Calculated properties

| compound | space group | functional | remark | highest zone-center phonon [cm-1] | experiment |
|---|---|---|---|---|---|
| RuGeO4 | No. 65 | DFT (PBEsol) | without LO-TO splitting | 780 | - |
| WV2MoO10 | P-4 | SevenNet-l3i5+D3(BJ) (machine-learned potential) | doubtful: it relaxed to a cell whose proportions differ from the given one's by over 8%; without LO-TO splitting | 914 | - |
| Y2Sc2InN5 | No. 12 | DFT (PBEsol) | without LO-TO splitting | 588 | - |
| PtBi2 (platinum dibismuthide) | No. 139 | DFT (PBE) | without LO-TO splitting | 93 | - |
| In3NPAs | Cm | MACE-MPA-0+D3(BJ) (machine-learned potential) | without LO-TO splitting | 479 | - |
| MgZn4S5 | R3m | PET-OMat-S (machine-learned potential) | without LO-TO splitting | 385 | - |
| ScZnAlO4 | No. 160 | MACE-MPA-0 (machine-learned potential) | without LO-TO splitting | 726 | - |
| ordered Sc0.8In0.2N | No. 12 | PET-MAD-S 1.6 (machine-learned potential) | without LO-TO splitting | 599 | - |
| Pb2Sn4Se3Te3 | P2/m | SevenNet-0 (machine-learned potential) | without LO-TO splitting | 150 | - |
| ordered GaP0.8As0.2 | No. 8 | DFT (PBEsol) | without LO-TO splitting | 378 | - |
| C (carbon) | No. 69 | rev-vdW-DF2 | without LO-TO splitting | 1562 | C (Fmmm): highest zone-centre phonon = 1584 cm⁻¹ (nanostructure, Raman) |
| Si3C2Ge | I-4m2 | PET-MAD-S 1.6 (machine-learned potential) | without LO-TO splitting | 768 | - |
| NiAsP | Pca21 | MACE-MPA-0 (machine-learned potential) | without LO-TO splitting | 329 | - |
| Cd4HgSSe4 | No. 160 | PET-OMat-S (machine-learned potential) | without LO-TO splitting | 255 | - |
| Sr2NF (strontium nitride fluoride) | No. 166 | DFT (PBE) | without LO-TO splitting | 415 | - |
| ordered ZnSe0.5Te0.5 | No. 156 | Stillinger-Weber (force field) | without LO-TO splitting | 314 | - |
| BaPCl | No. 9 | DFT (PBEsol) | without LO-TO splitting | 293 | - |
| ordered ReSi0.5Ge0.5 | No. 4 | PET-OMat-S (machine-learned potential) | without LO-TO splitting | 427 | - |
| Li4Ag2InBi | R3m | DFT (PBEsol) | without LO-TO splitting | 331 | - |
| Ti2VCN2 | No. 156 | SevenNet-l3i5 (machine-learned potential) | without LO-TO splitting | 623 | - |
| InGaNAs | No. 156 | PET-MAD-S 1.6 (machine-learned potential) | without LO-TO splitting | 551 | - |
| CdZnAsI | No. 160 | DFT (PBEsol) | without LO-TO splitting | 254 | - |
| BiSbSTe2 | No. 160 | PET-OMat-S+D3(BJ) (machine-learned potential) | without LO-TO splitting | 209 | - |
| Ga4C3 | No. 166 | DFT (PBEsol) | without LO-TO splitting | 670 | - |
| Hf3Zr2S10 | C2/m | SevenNet-l3i5+D3(BJ) (machine-learned potential) | without LO-TO splitting | 344 | - |
| CdSnS3 | No. 148 | DFT (PBE) | without LO-TO splitting | 319 | - |
| NbSiC2 | No. 186 | DFT (PBEsol) | without LO-TO splitting | 708 | - |
| RuCoCuAl3 | No. 38 | PET-OMat-S (machine-learned potential) | without LO-TO splitting | 370 | - |
| LaSi2NbO8 | No. 119 | SevenNet-l3i5 (machine-learned potential) | without LO-TO splitting | 1004 | - |
| Sn2CGe | R3m | DFT (PBEsol) | without LO-TO splitting | 524 | - |
| Au2CuSn3 | No. 167 | DFT (PBEsol) | without LO-TO splitting | 207 | - |
| In2Ga3P5 | Imm2 | DFT (PBE) | without LO-TO splitting | 354 | - |